formula	space group	system	functional	remark	ΔHf [eV atom⁻¹]	measured
rhombohedral Si2VMo2N5	R3m, No. 160	-	r2SCAN	doubtful: it includes the strain energy of another functional's geometry	-0.5	-
orthorhombic ordered NiGe0.25Si0.75	Pmc21, No. 26	-	PBEsol	-	-0.5	-
rhombohedral BaAl2ZrO6	R32, No. 155	-	PBE	doubtful: it includes the strain energy of another functional's geometry	-2.9	-
monoclinic Cd4CuGaO6	P2/m, No. 10	-	PBEsol	-	-1.1	-
orthorhombic WMo2VS8	Imm2, No. 44	-	PBE	doubtful: it includes the strain energy of another functional's geometry	-0.9	-
tetragonal Pb2ZrTiO6	I4/m, No. 87	-	r2SCAN	doubtful: it includes the strain energy of another functional's geometry	-2.6	-
rhombohedral AuCuSn2	R3, No. 146	-	LAK	doubtful: it includes the strain energy of another functional's geometry	0.1	-
orthorhombic TiN2S6	Fdd2, No. 43	-	r2SCAN	doubtful: it includes the strain energy of another functional's geometry	0.0	-
orthorhombic P2TeO8	Pnnm, No. 58	starting from orthorhombic Pnnm	MACE-MPA-0+D3(BJ) (machine-learned potential)	-	-1.7	-
monoclinic Al3Sn	C2/m, No. 12	-	PBE	doubtful: it includes the strain energy of another functional's geometry	0.2	-
cubic La2RuAlO6	Fm-3m, No. 225	-	LDA	-	-3.1	-
α-Sr2VO4	I4/mmm, No. 139	-	WC	doubtful: it includes the strain energy of another functional's geometry	-3.0	-
monoclinic KRbBi2F8	P2/m, No. 10	-	WC	-	-2.8	-
NbMn2 Laves phase	-	-	PBE	doubtful: it includes the strain energy of another functional's geometry	-0.1	formation enthalpy = -45.04 kJ/mol (C14 Laves, MgZn2-type, 298 K, drop isoperibolic calorimetry in Ni bath)
rhombohedral CoPtSi2Ge2	R-3m, No. 166	-	PET-OMat-S (machine-learned potential)	-	-0.3	-
orthorhombic HfTaNbN3	Imm2, No. 44	-	r2SCAN	doubtful: it includes the strain energy of another functional's geometry	-1.4	-
TaNb4N5	P-6m2	-	LDA	doubtful: it includes the strain energy of another functional's geometry	-1.6	-
rhombohedral Mo4RuCo	R-3m, No. 166	-	PBE	doubtful: it includes the strain energy of another functional's geometry	0.7	-
hexagonal BN	P63/mmc, No. 194	initially NiAs-type	PET-OMat-S (machine-learned potential)	doubtful: it includes the strain energy of another functional's geometry	0.5	BN (phase not stated): formation enthalpy = -254.4 kJ/mol (298 K)
Bi2RuFeO6	C2/m	-	r2SCAN	-	-1.1	-
tetragonal Pb2GeSiO8	I-4, No. 82	-	PBEsol	-	-1.5	-
GeBi2S2Te2	Imm2	-	PET-MAD-S 1.6 (machine-learned potential)	-	-0.2	-
trigonal CdMg7S6Te2	P3m1, No. 156	-	PBEsol	-	-1.1	-
trigonal ordered Sn0.25Ge0.375Si0.375	P3m1, No. 156	-	optB86b-vdW	doubtful: it includes the strain energy of another functional's geometry	0.1	-